Calculated properties

When SnCo2Sc (Fm-3m) is measured, the ordered moment is 0.55 μB (for Co, magnetization at 5 K). LDA gives SnCo<sub>2</sub>Sc (Fm-3m) a near-Fermi-level density of states (DOS, window half-width ≈ 0.2 eV) of 0.534 states/eV per atom, a mean magnitude of the group velocity on the Fermi surface of 3.326 10⁵ m/s, an electron spin polarization in an energy window around E<sub>F</sub> of 35.72 % and a largest local spin magnetic moment μ<sub>spin</sub> of 0.549 μB.
LDA gives RhMnTe (F-43m) a near-Fermi-level density of states (DOS, window half-width ≈ 0.2 eV) of 0.405 states/eV per atom, a mean magnitude of the group velocity on the Fermi surface of 4.941 10⁵ m/s, an electron spin polarization in an energy window around E<sub>F</sub> of 99.77 % and a largest local spin magnetic moment μ<sub>spin</sub> of 3.576 μB.
LDA gives YOs2GeAs (I4mm) a near-Fermi-level density of states (DOS, window half-width ≈ 0.2 eV) of 0.393 states/eV per atom.
LDA gives hexagonal Pd<sub>2</sub>Ge a near-Fermi-level density of states (DOS, window half-width ≈ 0.2 eV) of 0.238 states/eV per atom.
LDA predicts that MoAg8 (I4/mmm) (remark: doubtful: the run may have ended in a false, metastable or unconverged electronic or spin state) has a near-Fermi-level density of states (DOS, window half-width ≈ 0.2 eV) of 0.948 states/eV per atom and a largest local spin magnetic moment μ<sub>spin</sub> of 0.000 μB.
HSE06 predicts that Al<sub>3</sub>GaN<sub>3</sub>Sb (P3m1) has a near-Fermi-level density of states (DOS, window half-width ≈ 0.2 eV) of 0.105 states/eV per atom.
GGA-PBEsol predicts that L10 CuAu (+2% uniaxial strain along [110], other dimensions held) has a near-Fermi-level density of states (DOS, window half-width ≈ 0.2 eV) of 0.300 states/eV per atom, a mean magnitude of the group velocity on the Fermi surface of 9.273 10⁵ m/s, an E<sub>strained</sub> − E<sub>unstrained</sub> of 3.334 meV atom⁻¹ and a uniaxial normal stress (compression negative) of 3.986 GPa.
SCAN predicts that WN (tungsten mononitride) (P-62m) (on the lattice of TaN) has a near-Fermi-level density of states (DOS, window half-width ≈ 0.2 eV) of 0.912 states/eV per atom.
HSE12s gives Mg2YAg3 (P4/mmm) (on the lattice of Mg2YPd3) a near-Fermi-level density of states (DOS, window half-width ≈ 0.2 eV) of 0.382 states/eV per atom.
GGA-PBEsol gives Co<sub>2</sub>Ca<sub>2</sub>BSi (Immm) (-3% biaxial strain in the (100) plane, other dimensions held) a near-Fermi-level density of states (DOS, window half-width ≈ 0.2 eV) of 0.469 states/eV per atom, an E<sub>strained</sub> − E<sub>unstrained</sub> of 21.14 meV atom⁻¹ and a mean biaxial stress (tension positive) of -7.065 GPa.
r²SCAN gives InVTiC (P6<sub>3</sub>mc) a near-Fermi-level density of states (DOS, window half-width ≈ 0.2 eV) of 0.600 states/eV per atom.
r²SCAN+SOC predicts that Ca2AuCu3 (Cm) (on the lattice of Ca2AuZn3) has a near-Fermi-level density of states (DOS, window half-width ≈ 0.2 eV) of 0.383 states/eV per atom.
GGA-PBEsol gives NiAs-type ScTe (P63/mmc) (+2% biaxial strain in the (11-20) plane) a near-Fermi-level density of states (DOS, window half-width ≈ 0.2 eV) of 0.853 states/eV per atom, a mean magnitude of the group velocity on the Fermi surface of 3.036 10⁵ m/s, an E<sub>strained</sub> − E<sub>unstrained</sub> of 7.668 meV atom⁻¹ and a mean biaxial stress (tension positive) of 2.349 GPa.
optB86b-vdW gives Pt<sub>2</sub>Ir (Immm) a near-Fermi-level density of states (DOS, window half-width ≈ 0.2 eV) of 1.706 states/eV per atom and a mean magnitude of the group velocity on the Fermi surface of 3.604 10⁵ m/s.
LDA predicts that AlCo2Ni (P4/mmm) has a near-Fermi-level density of states (DOS, window half-width ≈ 0.2 eV) of 1.256 states/eV per atom, a mean magnitude of the group velocity on the Fermi surface of 1.898 10⁵ m/s, an electron spin polarization in an energy window around E<sub>F</sub> of -69.31 % and a largest local spin magnetic moment μ<sub>spin</sub> of 1.274 μB.
SCAN+rVV10 predicts that CuRu<sub>2</sub>Hf<sub>3</sub> (P4/mmm) has a near-Fermi-level density of states (DOS, window half-width ≈ 0.2 eV) of 0.475 states/eV per atom.
r²SCAN+rVV10 gives GaAgAu<sub>2</sub> (P4/mmm) (on the lattice of Pd2AgGa) a near-Fermi-level density of states (DOS, window half-width ≈ 0.2 eV) of 0.246 states/eV per atom, a mean magnitude of the group velocity on the Fermi surface of 11.18 10⁵ m/s, a direction-averaged Drude plasma frequency of 8.887 eV, an ab-plane unscreened plasma frequency of 9.039 eV, an unscreened plasma frequency along c of 8.574 eV and a direction-averaged ρλ of 8.641 10⁻¹⁶ Ω m².
LDA gives Y3Ni2Au (P4/mmm) a near-Fermi-level density of states (DOS, window half-width ≈ 0.2 eV) of 0.751 states/eV per atom.
HSE06 gives LiO8 (F222) a near-Fermi-level density of states (DOS, window half-width ≈ 0.2 eV) of 0.183 states/eV per atom.
r²SCAN gives C5Ge2Si3 (R3m) a near-Fermi-level density of states (DOS, window half-width ≈ 0.2 eV) of 0.211 states/eV per atom.
r²SCAN gives Ti4V2C3 (P31m) a near-Fermi-level density of states (DOS, window half-width ≈ 0.2 eV) of 1.027 states/eV per atom.
r²SCAN+rVV10 gives Ti2Mn2Ru (R-3m) (remark: doubtful) a near-Fermi-level density of states (DOS, window half-width ≈ 0.2 eV) of 0.868 states/eV per atom, an electron spin polarization in an energy window around E<sub>F</sub> of -33.79 % and a largest local spin magnetic moment μ<sub>spin</sub> of 3.497 μB.
HISS gives GaZnY<sub>2</sub> (P4/mmm) a near-Fermi-level density of states (DOS, window half-width ≈ 0.2 eV) of 0.491 states/eV per atom and a mean magnitude of the group velocity on the Fermi surface of 4.739 10⁵ m/s.
optPBE-vdW gives In<sub>3</sub>Ta<sub>5</sub> (Cmmm) a near-Fermi-level density of states (DOS, window half-width ≈ 0.2 eV) of 0.589 states/eV per atom.
HSE06 gives Sc<sub>3</sub>C<sub>2</sub> (P-3m1) a near-Fermi-level density of states (DOS, window half-width ≈ 0.2 eV) of 0.239 states/eV per atom.
PBEsol+SOC predicts that La2Au4ZnGaIn2 (C222) has a near-Fermi-level density of states (DOS, window half-width ≈ 0.2 eV) of 0.552 states/eV per atom.
OFR2 predicts that Pd<sub>2</sub>W (Immm) has a near-Fermi-level density of states (DOS, window half-width ≈ 0.2 eV) of 0.567 states/eV per atom and a mean magnitude of the group velocity on the Fermi surface of 4.991 10⁵ m/s.
GGA-PBEsol gives Sc3Zr (P4/mmm) a near-Fermi-level density of states (DOS, window half-width ≈ 0.2 eV) of 1.509 states/eV per atom, a mean magnitude of the group velocity on the Fermi surface of 2.288 10⁵ m/s, a polycrystalline shear modulus in the Voigt-Reuss-Hill approximation of 30.85 GPa, a Young's modulus E in the Hill approximation of 79.63 GPa, a stiffness matrix element C11 of 116.0 GPa and a stiffness matrix element C12 of 22.54 GPa.
HSE06 predicts that Ga<sub>2</sub>InN<sub>2</sub>As (P3m1) (at 15 GPa) has a near-Fermi-level density of states (DOS, window half-width ≈ 0.2 eV) of 0.063 states/eV per atom.
GGA-PBEsol predicts that NiCoTe<sub>2</sub>O<sub>2</sub> (P4mm) (-1.2% biaxial strain in the (001) plane) has a near-Fermi-level density of states (DOS, window half-width ≈ 0.2 eV) of 0.651 states/eV per atom, an electron spin polarization in an energy window around E<sub>F</sub> of 6.94 %, a largest local spin magnetic moment μ<sub>spin</sub> of 0.493 μB and a mean biaxial stress (tension positive) of -2.503 GPa.
HSE06 predicts that TlTa<sub>3</sub> (P4/mmm) (at 3 GPa) has a near-Fermi-level density of states (DOS, window half-width ≈ 0.2 eV) of 0.378 states/eV per atom and a mean magnitude of the group velocity on the Fermi surface of 4.333 10⁵ m/s.
PBEsol+SOC predicts that NiW (P4/mmm) has a near-Fermi-level density of states (DOS, window half-width ≈ 0.2 eV) of 0.899 states/eV per atom.